Formula  Space group  Case  Functional  Remark  Result  measured
CsCl-type LiMg  -  -  DFT-PBEsol  -  elastic stiffness constant C44 29.41 GPa; isotropic Poisson ratio (VRH) 0.231; polycrystalline P-wave velocity 6.168 km s⁻¹; transverse wave speed cT in a polycrystalline solid 3.649 km s⁻¹; Debye temperature ΘD from the average sound velocity 444.5 K  -
C40 VSi2  P6_222  -  DFT-PBEsol  -  DOS near EF (about ±0.2 eV) 0.583 states/eV per atom; G_VRH 157.6 GPa; VRH Young's modulus 369.4 GPa; elastic stiffness constant C11 395.2 GPa; elastic stiffness constant C12 62.16 GPa; elastic stiffness constant C13 79.22 GPa  shear modulus 142 GPa, Young's modulus 331 GPa, C11 357.8 GPa (experimental value quoted from Chu et al. 1996), C12 50.6 GPa (experimental value quoted from Chu et al. 1996), C13 68.1 GPa (experimental value quoted from Chu et al. 1996)
Nb4Al2CN  P-3m1  -  DFT-PBEsol  -  elastic stiffness constant C33 299.9 GPa; elastic stiffness constant C44 143.3 GPa; isotropic Poisson ratio (VRH) 0.267; polycrystalline P-wave velocity 6.843 km s⁻¹; transverse wave speed cT in a polycrystalline solid 3.858 km s⁻¹; Debye temperature ΘD from the average sound velocity 529.3 K  -
InGa2AlP4  P-42m  -  DFT (LDA)  -  E_form -0.4 eV atom⁻¹  -
Hf2Ge  I4/mcm  -2.4% biaxial strain in the (001) plane  DFT-PBE  doubtful: the k-mesh, or the interpolation on it, may be too coarse  DOS near EF (about ±0.2 eV) 0.433 states/eV per atom  -
Al4P3As  R3m  -  PET-MAD-S 1.6 (machine-learned potential)  without LO-TO splitting  highest-frequency Γ mode without LO–TO splitting 466 cm^-1  -
CaCN2  R-3m  at 10 GPa  DFT-PBEsol  without LO-TO splitting  highest-frequency Γ mode without LO–TO splitting 2133 cm^-1  CaCN2 (R-3m) at ambient pressure: highest zone-centre phonon 2031 cm⁻¹ (powder, IR absorption)
ScInN2  R-3m  +3.6% [0001]/[1-100] shear strain  DFT-PBEsol  -  polycrystalline P-wave velocity 7.200 km s⁻¹; transverse wave speed cT in a polycrystalline solid 4.084 km s⁻¹; Debye temperature ΘD from the average sound velocity 593.6 K  -
CdCl2  R-3m  under 6 GPa pressure  PBE+D3(BJ)  -  volume change -15.00 %  -
AlWRuC  P-6m2  -  DFT-PBEsol  -  E_form 0.0 eV atom⁻¹  -
hcp Zn  P6_3/mmc  -  DFT (r2SCAN)  -  V/N 15 A^3/atom  volume 15.21 Å³/atom (diffraction)
δ′-NbN  P63/mmc  at 12 GPa  DFT-PBEsol  -  volume change -3.223 %  -